Simulation summary

AlInN2 (P3m1, no. 156), magnesium substituting for aluminum, 1 in 9 by r²SCAN → lattice constant a 3.319 Å, lattice constant c 5.476 Å, mean distance from the doped site to its 4 nearest neighbours 2.121 Å, change in volume per atom 0.982 %
CrB-type PbBa (Cmcm, no. 63) by GGA-PBEsol → lattice constant a 5.300 Å, lattice constant b 12.64 Å, lattice constant c 4.781 Å, density 7.145 g/cm³, mean distance to the nearest neighbour 3.367 Å, shortest distance between two atoms 3.097 Å [experiment: a = 5.29, b = 12.6, c = 4.78 Å (on the paper's own axes)]
Nb4InC3 (P63/mmc), Zr substituting for Nb (6-fold site), 12.5% Zr by GGA-PBEsol → lattice constant a 3.150 Å, lattice constant c 24.87 Å, mean distance from the doped site to its 6 nearest neighbours 2.304 Å, change in volume per atom 1.471 %
stishovite (SiO2) (P42/mnm, no. 136), under +1.5% of biaxial strain in the (001) plane by GGA-PBEsol → lattice constant a 4.257 Å, lattice constant c 2.664 Å [experiment: unstrained SiO2 (P42/mnm): a = 4.179, c = 2.665 Å (powder)]
Al4InSb5 (P1, no. 1) by GGA-PBEsol → lattice constant a 4.413 Å, lattice constant b 4.413 Å, lattice constant c 18.15 Å
NaCdP (P63mc) by GGA-PBEsol → lattice constant a 4.326 Å, lattice constant c 9.296 Å
Y2PtZn (P4/mmm), Ga substituting for Zn, 25% Ga by r²SCAN → lattice constant a 3.544 Å, lattice constant c 6.956 Å, mean distance from the doped site to its 14 nearest neighbours 3.272 Å, change in volume per atom -0.173 %
hexagonal ReB2, iron substituting for rhenium, 1 in 8 by GGA-PBE → lattice constant a 2.898 Å, lattice constant c 7.431 Å, mean distance from the doped site to its 8 nearest neighbours 2.215 Å, change in volume per atom -1.729 %
alpha-Ta by GGA-PBE → lattice constant a 3.321 Å, density 16.41 g/cm³, mean distance to the nearest neighbour 2.876 Å, mean distance from Ta to its 8 nearest neighbours 2.876 Å [experiment: a = 3.296 Å (polycrystal, 298 K), density = 16600 kg/m³ (at STP)]
Sn7La3 (Cmmm, no. 65) by DFT-LDA → lattice constant a 4.527 Å, lattice constant b 25.57 Å, lattice constant c 4.616 Å, density 7.754 g/cm³, mean distance to the nearest neighbour 3.191 Å, shortest distance between two atoms 3.021 Å [experiment: a = 4.578, b = 26.284, c = 4.68 Å (polycrystal, powder X-ray diffraction, on the paper's own axes)]
Ti2N2O (Cmc21, no. 36), fluorine substituting for oxygen, 1 in 6 by r²SCAN → lattice constant a 10.07 Å, lattice constant b 6.068 Å, lattice constant c 5.435 Å, mean distance from the doped site to its 2 nearest neighbours 1.949 Å, change in volume per atom 1.154 %
Cu5AuSn2 (Amm2), Pb substituting for Sn (site 2 of 2), 12.5% Pb by r²SCAN → lattice constant a 4.309 Å, lattice constant b 5.808 Å, lattice constant c 9.699 Å, mean distance from the doped site to its 12 nearest neighbours 2.887 Å, change in volume per atom 1.030 %
MgLi11 (P-6m2, no. 187) by GGA-PBEsol → lattice constant a 3.051 Å, lattice constant c 30.66 Å
Sn6CuAu5 (P-3m1, no. 164), palladium substituting for gold (site 2 of 3), 6.67% Pd by GGA-PBE → lattice constant a 4.349 Å, lattice constant c 16.68 Å, mean distance from the doped site to its 8 nearest neighbours 2.818 Å, change in volume per atom -0.965 %
HfSTe (P-6m2, no. 187) by PBE+D3(BJ) → lattice constant a 3.618 Å, lattice constant c 12.98 Å
Ti6CN5 (P-1, no. 2), boron substituting for nitrogen (site 1 of 3), 1 in 10 by r²SCAN → lattice constant a 3.016 Å, lattice constant b 5.235 Å, lattice constant c 7.980 Å, mean distance from the doped site to its 6 nearest neighbours 2.144 Å, change in volume per atom 1.438 %